{"formula": "MgGeO3", "sg": "R32", "xc": "rigid-ion Morse (force field)", "average volume per atom [Å³ per atom]": 10, "measured": "MgGeO3 (C2/c): volume 10.88 Å³/atom (293 K, diffraction)"}
{"formula": "hexagonal MnCsBr3", "sg": "P63/mmc, No. 194", "case": "under biaxial strain of +2% in the (0001) plane", "xc": "PBEsol+DMFT", "remark": "not the ground state", "maximum PM-phase persistent d-shell moment [Bohr magnetons]": 4.848, "largest instantaneous d-shell moment m_inst [Bohr magnetons]": 4.863}